DFT results

formula	symmetry	case	lab value	theory	mean atomic volume [Å³/atom]
rubidium carbide (RbC3)	#164	-	-	r²SCAN	20
HgLi2GeTe4	#82	-	-	HSE	32
actinium copper iodide (Ac2Cu2I)	#187	-	-	r²SCAN+rVV10	30
potassium hafnium sulfide (KHfS2)	#194	-	-	GGA-PBE	22
rhombohedral PbCsF3	-	-	volume 21.84 Å³/atom (diffraction)	r²SCAN	22
intermetallic MgPt2In	#225	-	-	GGA-PBEsol	16
protactinium palladium germanide (PaPd2Ge2)	#139	-	-	r²SCAN	18
Tl3BiSnSe4	P3m1	-	-	r²SCAN	30
sodium nitride (NaN3)	#187	-	-	r²SCAN	14
intermetallic PrCd2	#191	-	PrCd2 (P-3m1): volume 25.29 Å³/atom (diffraction)	r²SCAN	26
HgI2O6	#4	-	volume 15.78 Å³/atom (diffraction)	r²SCAN+rVV10	16
lithium zirconium oxide (Li6Zr2O7)	#15	-	volume 10.46 Å³/atom (diffraction)	r²SCAN	10
copper mercury aluminum telluride (CuHgAlTe3)	#20	-	-	HSE	30
iridium palladium platinum hydride (Ir3Pd3Pt4H2)	#115	-	-	r²SCAN	13
strontium mercury germanide (Sr5HgGe2)	#140	no spin	-	r²SCAN	35
actinium fluoride (AcF3)	#59	-	-	r²SCAN	14
lithium beryllium oxide (Li6BeO4)	#186	-	-	r²SCAN	8
intermetallic Ti3Rh	#223	-	-	r²SCAN+rVV10	16
MgBe2N2	P-3m1	-	volume 7.70 Å³/atom (diffraction)	HSE	8
Hf3In4	P4/mbm	-	-	r²SCAN	23
rhombohedral NdOF	-	-	volume 14.74 Å³/atom (diffraction)	r²SCAN+rVV10	15
RbKWO4	C2/m	-	-	GGA-PBEsol	19
lithium thorium iodide (Li2ThI6)	#162	-	-	r²SCAN+rVV10	37
lanthanum indium oxide (LaIn3O6)	#148	-	-	HSE	15
Cu2O2S	#82	-	-	r²SCAN+D4	14
NbI2Cl3	#59	-	-	rev-vdW-DF2	37
intermetallic LaNiBe4	#187	-	-	r²SCAN+rVV10	13
PON	#1	-	-	r²SCAN	11
gold gallium antimonide (Au2Ga2Sb)	#139	-	-	GGA-PBEsol	19
strontium telluride (SrTe3)	#223	-	-	r²SCAN+rVV10	31
CuSi2P3	#44	-	-	r²SCAN+rVV10	18
Mg8H15F	#8	-	-	HSE	16